{"formula": "Zn₂Gd", "sg": "Fd3̄m", "xc": "r2SCAN", "magnetization M [μB per atom]": 0.00}
{"formula": "Fe₃Ir₂PdNi₆", "sg": "Pmm2", "case": "+2.4% biaxial strain in the (001) plane", "xc": "N12", "magnetization M [μB per atom]": 1.06}
{"formula": "SnCu3O4", "sg": "Pc", "xc": "BEEF-vdW", "magnetization M [μB per atom]": 0.13}
{"formula": "CuCr2Se4", "sg": "Fd-3m", "case": "-2.25% uniaxial strain along [111]", "xc": "HSE06", "magnetization M [μB per atom]": 0.78, "experiment": "unstrained CuCr2Se4 (Fd-3m): saturation moment per atom 0.7186 μB (4.2 K, magnetometry)"}
{"formula": "U₃O₈", "sg": "Cmmm", "case": "started as Cmmm", "xc": "BEEF-vdW", "magnetization M [μB per atom]": 0.18}
{"formula": "NpNi2Si2", "sg": "I4/mmm", "xc": "PBEsol+SOC", "magnetization M [μB per atom]": 0.00}
{"formula": "Fe₆InGe", "sg": "P4/mmm", "case": "+4.5% shear strain between [110] and [001]", "xc": "r2SCAN", "magnetization M [μB per atom]": 1.86}
{"formula": "YCo₃", "sg": "R3̄m", "case": "+2.4% uniaxial strain along [0001], other dimensions held", "xc": "PBEsol", "magnetization M [μB per atom]": 0.87, "experiment": "unstrained YCo3 (R-3m): saturation moment per atom 0.38 μB (crystalline, average Co moment)"}
{"formula": "pyrochlore Gd₂Sn₂O₇", "case": "+5.4% shear strain between [110] and [001]", "xc": "PBEsol", "magnetization M [μB per atom]": 1.27}
{"formula": "CrV₂CN₂", "sg": "Fmmm", "case": "+1% biaxial strain in the (001) plane, other dimensions held", "xc": "HSE06", "magnetization M [μB per atom]": 0.16}
{"formula": "Fe₃RhSi₄", "sg": "R3", "xc": "HSE06", "magnetization M [μB per atom]": 0.61}
{"formula": "Fe₆PtNi", "sg": "I4/mmm", "xc": "PBEsol+SOC", "magnetization M [μB per atom]": 1.97}
{"formula": "Ba₂FePtO₆", "sg": "Fm3̄m", "case": "+0.8% biaxial strain in the (110) plane", "xc": "PBEsol", "magnetization M [μB per atom]": 0.53}
{"formula": "CaVIrGe2", "sg": "I-4m2", "xc": "HSE06", "magnetization M [μB per atom]": 0.33}
{"formula": "UCu₄Al₈", "sg": "I4/mmm", "xc": "HSE06", "magnetization M [μB per atom]": 0.20}
{"formula": "MnFe₄Pt₃Co₄", "sg": "Pmmm", "xc": "PBEsol+SOC", "magnetization M [μB per atom]": 1.83}
{"formula": "Ta2VFe3", "sg": "R-3m", "case": "+4.5% biaxial strain in the (0001) plane, other dimensions held", "xc": "LDA", "magnetization M [μB per atom]": 0.00}
{"formula": "Hf₅Mn₄Cu", "sg": "P4/mmm", "xc": "HSE06", "magnetization M [μB per atom]": 0.48}
{"formula": "Ti2CuAl3", "sg": "P63/mmc", "case": "+3.6% shear strain between [11-20] and [0001]", "xc": "PBEsol", "magnetization M [μB per atom]": 0.11}
{"formula": "V₃Zn", "sg": "Pm3̄m", "case": "spins ferromagnetic", "xc": "PBEsol", "remark": "doubtful", "magnetization M [μB per atom]": 0.13}
{"formula": "TiAg2Al", "sg": "P4/mmm", "xc": "r2SCAN+SOC", "magnetization M [μB per atom]": 0.31}
{"formula": "Mn₆ZnGe", "sg": "P6̄m2", "xc": "r2SCAN+rVV10", "magnetization M [μB per atom]": 2.70}
{"formula": "Na2ScCrO4", "sg": "P2/m", "xc": "PBEsol", "magnetization M [μB per atom]": 0.38}
{"formula": "Ba₃MnSb₂O₆", "sg": "P3̄m1", "case": "at 9 GPa", "xc": "r2SCAN", "magnetization M [μB per atom]": 0.37}
{"formula": "Fe₂Pd₃Ni₃", "sg": "Pmmm", "xc": "r2SCAN", "magnetization M [μB per atom]": 1.25}
{"formula": "Ba₂VO₃", "sg": "C2/m", "case": "on the lattice of Sr2VO3", "xc": "PBEsol", "magnetization M [μB per atom]": 0.00}
{"formula": "rutile VO₂", "sg": "P4₂/mnm", "xc": "HSE06", "magnetization M [μB per atom]": 0.33}
{"formula": "FePt₆Cu", "sg": "P4/mmm", "xc": "r2SCAN", "magnetization M [μB per atom]": 0.57, "experiment": "FePt6Cu (alloy, Pm-3m): saturation moment per atom 0.5125 μB (5 K, SQUID magnetization at 5 T)"}
{"formula": "CoPtAgCu", "sg": "Pmm2", "xc": "LDA", "magnetization M [μB per atom]": 0.43}
{"formula": "LaCoPtSi₂", "sg": "P4/nmm", "case": "on the lattice of LaIrPtSi2", "xc": "HSE06", "magnetization M [μB per atom]": 0.16}
{"formula": "Ti2Co6B", "sg": "Fm-3m", "xc": "TM", "magnetization M [μB per atom]": 0.32}
{"formula": "NpCuSbO", "sg": "P4/nmm", "xc": "OFR2", "magnetization M [μB per atom]": 0.82}